DFT results

With DFT (r2SCAN), we obtain for Nb₁₀V₁₄GaSn₇H₂ (space group Pmmm, No. 47) a largest atomic moment of 1.71 μB.

With DFT (r2SCAN), we obtain for MnPt₄Ag (space group P4/mmm, No. 123) a largest atomic moment of 4.05 μB, a magnetisation of 0.60 T, a size of the spin polarisation at Fermi level of 1 % and a lead of parallel spins over the best other order of 5 meV per magnetic atom.

Calculations on NaNiO₂ (space group C2/c, No. 15) with r²SCAN+U yield a largest atomic moment of 1.03 μB, a magnetisation of 0.00 T and a lead of parallel spins over the best other order of -3.3 meV per magnetic atom. As measured, NaNiO2 (monoclinic Jahn-Teller distorted layered structure, C2/m) has an ordered moment of 1 μB (powder, for Ni, neutron diffraction).

With DFT (r2SCAN), we obtain for Mn₃O₂Te (space group Ibam, No. 72) a largest atomic moment of 4.12 μB, a magnetisation of 0.00 T and a lead of parallel spins over the best other order of -190.6 meV per magnetic atom.

Calculations on CrRuTe₃ (space group Pm, No. 6) with r²SCAN+rVV10 (remark: the magnetic order is undecided) yield a largest atomic moment of 3.61 μB, a magnetisation of 0.34 T, a size of the spin polarisation at Fermi level of 59 % and a lead of parallel spins over the best other order of 0.0 meV per magnetic atom.

With r²SCAN+rVV10, we obtain for NbVS₄ (space group Pmma, No. 51) a largest atomic moment of 1.04 μB, a magnetisation of 0.00 T and a lead of parallel spins over the best other order of -4 meV per magnetic atom.

With DFT (r2SCAN), we obtain for ThMn4Sb12 (space group Im-3) a largest atomic moment of 3.44 μB, a magnetisation of 0.00 T, a size of the spin polarisation at Fermi level of 0.00 % and a lead of parallel spins over the best other order of -24 meV per magnetic atom.

With DFT (r2SCAN), we obtain for CrNi₂Ir (space group Pnma, No. 62) a largest atomic moment of 2.36 μB, a magnetisation of 0.26 T, a size of the spin polarisation at Fermi level of 65 % and a lead of parallel spins over the best other order of 13 meV per magnetic atom.

Calculations on Co2Pd3Be4 (space group I4/mmm) with DFT (r2SCAN) (remark: the magnetic order is undecided) yield a largest atomic moment of 1.80 μB, a magnetisation of 0.40 T, a size of the spin polarisation at Fermi level of 44 % and a lead of parallel spins over the best other order of 0.0 meV per magnetic atom.

With r²SCAN+U, we obtain for RuV2O5 (space group Pc) a largest atomic moment of 1.45 μB, a magnetisation of 0.42 T and a lead of parallel spins over the best other order of 4 meV per magnetic atom.

Calculations on Fe₂GaCrO₆ (space group Pna2₁, No. 33) with r²SCAN+U yield a largest atomic moment of 3.85 μB, a magnetisation of 0.00 T and a lead of parallel spins over the best other order of -136 meV per magnetic atom.

With r²SCAN+rVV10, we obtain for AuRuF₇ (space group P1̄, No. 2) a largest atomic moment of 1.49 μB, a magnetisation of 0.00 T and a lead of parallel spins over the best other order of -3 meV per magnetic atom.

Calculations on YTa3V2Fe12 (space group I-4m2) with DFT (r2SCAN) yield a largest atomic moment of 2.52 μB, a magnetisation of 0.98 T and a size of the spin polarisation at Fermi level of 14 %.

With r²SCAN+rVV10, we obtain for ZnRuF₇ (space group C2/c, No. 15) a largest atomic moment of 1.53 μB, a magnetisation of 0.00 T and a lead of parallel spins over the best other order of -3 meV per magnetic atom.

Calculations on Fe₇GaAl₄ (space group P3̄m1, No. 164) with DFT (r2SCAN) yield a largest atomic moment of 2.63 μB, a magnetisation of 1.29 T, a size of the spin polarisation at Fermi level of 52 % and a lead of parallel spins over the best other order of 23 meV per magnetic atom.

Calculations on FeGeF7 (space group P21/m) with r²SCAN+U+rVV10 yield a largest atomic moment of 4.08 μB, a magnetisation of 0.00 T and a lead of parallel spins over the best other order of -44 meV per magnetic atom.

With DFT (r2SCAN), we obtain for GeV₂S₄ (space group Fd3̄m, No. 227) a largest atomic moment of 2.13 μB, a magnetisation of 0.00 T and a lead of parallel spins over the best other order of -110 meV per magnetic atom.

Calculations on Mn₂Sc₂SiF₆ (space group Fd3̄m, No. 227) with r²SCAN+U yield a largest atomic moment of 4.39 μB, a magnetisation of 0.66 T and a lead of parallel spins over the best other order of 8 meV per magnetic atom.

With DFT (r2SCAN), we obtain for Nb₄Mn₂Ge (space group Cmmm, No. 65) a largest atomic moment of 3.03 μB, a magnetisation of 0.00 T, a size of the spin polarisation at Fermi level of 0.00 % and a lead of parallel spins over the best other order of -91 meV per magnetic atom.

Calculations on CsFeTe₂ (space group I4̄m2, No. 119) with r²SCAN+rVV10 yield a largest atomic moment of 3.43 μB, a magnetisation of 0.00 T and a lead of parallel spins over the best other order of -376 meV per magnetic atom.

With r²SCAN+U, we obtain for MnFe₆In₃GaTiO₁₈ (space group Pc, No. 7) (remark: the magnetic order is undecided) a largest atomic moment of 4.24 μB, a magnetisation of 0.00 T and a lead of parallel spins over the best other order of -164 meV per magnetic atom.

With r²SCAN+rVV10, we obtain for V₃NiSb₅ (space group Pmma, No. 51) a largest atomic moment of 2.01 μB, a magnetisation of 0.00 T, a size of the spin polarisation at Fermi level of 0.00 % and a lead of parallel spins over the best other order of -188 meV per magnetic atom.

With DFT (r2SCAN), we obtain for LiMn3N (space group Pm-3m) a largest atomic moment of 3.24 μB, a magnetisation of 0.00 T, a size of the spin polarisation at Fermi level of 0.00 % and a lead of parallel spins over the best other order of -38 meV per magnetic atom.

With hybrid DFT (HSE06), we obtain for YPdRuO5 (space group P21/c) a largest atomic moment of 1.49 μB, a magnetisation of 0.00 T and a lead of parallel spins over the best other order of -53 meV per magnetic atom.